Simulation summary

With DFT (r2SCAN), we obtain for a sheet of ZrTe2 (remark: doubtful: it includes the strain energy of another functional's geometry) a formation energy of -1.03 eV/atom.

With PBE+D3, we obtain for an isolated sheet of InSe (bilayer, 180° twist, Se on top of In) a calculated smallest direct gap of 1.177 eV.

Calculations on orthorhombic RuFe2 (space group Fmmm) with RPBE yield a density of states within about 0.4 eV of the Fermi level of 1.028 states/eV per atom, a spin polarisation near the Fermi level of 9.28 % and a largest spin moment on one atom of 2.662 μB.

Calculations on trigonal EuSrAg2As2 (space group P-3m1) with PET-OMat-S (machine-learned potential) yield a shear modulus (Hill average) of 28.44 GPa, a Young's modulus (Hill average) of 71.76 GPa, an elastic constant C11 of 111.9 GPa, an elastic constant C12 of 45.23 GPa, an elastic constant C13 of 28.17 GPa and an elastic constant C33 of 57.13 GPa.

With DFT-PBE, we obtain for an isolated sheet of Al2SeS (bilayer, 180° twist, Se on top of S) a calculated band gap of 1.79 eV.

Calculations on tetragonal CdAs2 (space group I4_122) with DFT-PBEsol yield a volume of 24.7 Å³/atom.

With PBE+D2, we obtain for monoclinic Sn2TeS3 (space group C2) a calculated band gap of 1.46 eV.

Calculations on CoNiCu2 (space group P4mm) with EAM (force field) yield a bulk modulus of 137 GPa.

With DFT-PBE, we obtain for trigonal Gd2LaYO6 (space group P3m1) (1/1 superlattice) a calculated band gap of 3.18 eV.

With PET-OMat-S (machine-learned potential), we obtain for half-Heusler ZrPdSn a volume of 21.7 Å³/atom. When it is measured, the volume is 21.05 Å³/atom (diffraction).

Calculations on hexagonal MnNiGe (space group P6_3/mmc) with revPBE yield a density of states within about 0.4 eV of the Fermi level of 0.662 states/eV per atom, a spin polarisation near the Fermi level of -19.98 % and a largest spin moment on one atom of 2.981 μB.

With MACE-MPA-0 (machine-learned potential), we obtain for tetragonal La2AlGaO6 (space group P4/mmm) (2/2 superlattice) a formation energy of -3.12 eV/atom.

With DFT (r2SCAN), we obtain for trigonal Cu2ScGaO4 (space group P-3m1) (1/1 superlattice) a mean electron effective mass of 0.49 m_e.

Calculations on orthorhombic TaNbCN (space group Pmm2) (1/1 superlattice) with MACE-MPA-0 (machine-learned potential) yield a shear modulus (Hill average) of 108.6 GPa, a Young's modulus (Hill average) of 290.8 GPa, a Poisson's ratio (Hill average) of 0.339, a longitudinal speed of sound in a polycrystal of 6.357 km/s, a transverse speed of sound in a polycrystal of 3.140 km/s and an elastic Debye temperature of 467.7 K.

Calculations on trigonal CoPd (space group P-3m1) (3/3 superlattice) with PET-OMat-S (machine-learned potential) yield a volume of 13.3 Å³/atom.

With LDA (VWN), we obtain for an isolated sheet of YInCl2 (bilayer, 0° twist, Cl atop Cl) a density of states within about 0.2 eV of the Fermi level of 0.981 states/eV per atom.

Calculations on an isolated sheet of SnZnTe2 (180°-twisted bilayer with Te in the hollow position) with PBE+D3(BJ) (remark: doubtful) yield an ionization energy of 5.57 eV.

With DFT (r2SCAN), we obtain for SnSiGe (space group Pmma) (1 + 1 superlattice) a density of states within about 0.4 eV of the Fermi level of 0.086 states/eV per atom.

Calculations on HfTiGe2 (space group Amm2) with DFT (LDA) yield a volume of 16.6 Å³/atom.

Calculations on Ga4PAsBiSb (space group Cm) (1 + 1 superlattice) with DFT (LDA) yield a calculated band gap of 0.00 eV.

Calculations on an isolated sheet of Bi2Se2Te with HSE06@PBE yield a calculated smallest direct gap of 1.836 eV.

Calculations on an isolated sheet of In2SeS (180°-twisted bilayer with Se in the hollow position) with PBE+D3(BJ) (remark: doubtful) yield an electron affinity of 4.87 eV.

Calculations on rhombohedral Cs2CdPbF6 (space group R-3m) (2/2 superlattice) with PET-MAD-S 1.6 (machine-learned potential) yield a bulk modulus of 51 GPa.

With PET-OMat-S (machine-learned potential), we obtain for tetragonal HfVCN (space group P4/mmm) a shear modulus (Hill average) of 176.5 GPa, a Young's modulus (Hill average) of 429.8 GPa, an elastic constant C11 of 441.4 GPa, an elastic constant C12 of 164.7 GPa, an elastic constant C13 of 104.7 GPa and an elastic constant C33 of 667.8 GPa.